First-principles data

Formula; Symmetry; System; experimental value; Method; Remark; Result
Hf6Al3CN2; C2/m; -; -; r²SCAN+D3(BJ); -; ΔE_f -1.03 eV per atom
Zn2SnGeN4; I-4; under uniaxial strain of +1% in the [001] direction, other dimensions fixed; -; HSE06; -; computed lowest direct bandgap 1.961 eV
SrCaO4; P2/c; -; -; LDA; -; ΔE_f -2.36 eV per atom
rock-salt InP; Fm-3m; -1.5% uniaxial strain along [111]; unstrained InP (F-43m): volume 25.41 Å³/atom (diffraction); M06-SX; -; volume per atom 20.2 Å³ per atom
LiAlC2O6; R-3; -; -; r²SCAN-L; doubtful; harmonic mean of the directional hole effective masses 3.525 mₑ
As2S2Te; R3m; -; -; rVV10; -; harmonic mean of the directional hole effective masses 0.303 mₑ
ZrTa2MoSi2; Cm; -; -; PBEsol; without LO-TO splitting; highest phonon wavenumber at q = 0 (without LO–TO splitting) 438 cm^-1
Ag2CdGeS2Te2; C2; -; -; DD-RSH-CAM; -; computed E_g 1.24 eV
Ca2PdCu; Fm-3m; -; -; OFR2; -; computed E_g 0.00 eV
Cu2Al2SeSTe2; C2; under uniaxial strain of +3% in the [010] direction; -; r2SCAN; -; "distance from Te to its farthest first-shell neighbor 2.605 Å; average lateral strain -1.032 %"
CaFeRuGe2; I-4m2; -; -; r2SCAN; -; ΔE_f -0.44 eV per atom
SrIn3; R-3m; -; -; PBEsol; -; volume per atom 29.3 Å³ per atom
SrZrO2Se; P4mm; -; -; HSE06; -; computed E_g 3.32 eV
Mg2Si2P3Bi; C2; -; -; r²SCAN+SOC; -; volume per atom 23.3 Å³ per atom
Ca3HgZn2Te6; P3m1; -; -; PBEsol; -; m_e* 0.10 mₑ
AcGaF6; R-3m; at 12 GPa; -; HSE06+BSE; -; "exciton binding energy (lowest direct state) 1.208 eV; n_BSE(589 nm) 1.652"